Calculated properties

AlB2-type YB2 by GGA-PBEsol → Debye temperature from elastic constants 801.6 K
CuAl3 in Pm-3m, #221 by EAM (force field) → Debye temperature from elastic constants 430.3 K
InGaNAs in Pmm2, #25 by PET-OMat-S (machine-learned potential) → Debye temperature from elastic constants 270.9 K
In2PAs in R-3m by GGA-PBEsol → Debye temperature from elastic constants 267.1 K
Cs2TaNbO6 in Pmm2 by GGA-PBE → Debye temperature from elastic constants 287.2 K
SiGe in P63/mmc, #194 by PET-OMat-S (machine-learned potential) → Debye temperature from elastic constants 226.6 K
wurtzite ZnO in P63mc by GGA-PBE → Debye temperature from elastic constants 397.8 K; vs experiment: Debye temperature = 416 K (wurtzite, extrapolated to 0 K)
Ge3Si3N8 in C2, #5 by MACE-MPA-0 (machine-learned potential) → Debye temperature from elastic constants 758.1 K
Pb3SnSe4 in Cmmm, #65 by r²SCAN → Debye temperature from elastic constants 214.8 K
Li2TaAsO6 in R-3, #148 by GGA-PBE → Debye temperature from elastic constants 656.0 K
PbWO4 in I41/amd, #141 by GGA-PBE → Debye temperature from elastic constants 198.6 K
TiCo in Pm-3m, #221 by r²SCAN (remark: not the ground state) → Debye temperature from elastic constants 507.3 K; vs experiment: Debye temperature = 400 K (from elastic constants, quoted from Siethoff)
InGa2Sb2As in Imm2, #44 by GGA-PBEsol (remark: doubtful) → Debye temperature from elastic constants 245.1 K
CdZnTe2 in I-42d by bond-order (force field) → Debye temperature from elastic constants 197.9 K
B1 InN by GGA-PBEsol → Debye temperature from elastic constants 498.4 K; vs experiment: InN (P63mc): Debye temperature = 660 K (298 K)
wurtzite GaAs by GGA-PBEsol → Debye temperature from elastic constants 326.1 K; vs experiment: GaAs (zincblende, F-43m): Debye temperature = 340 K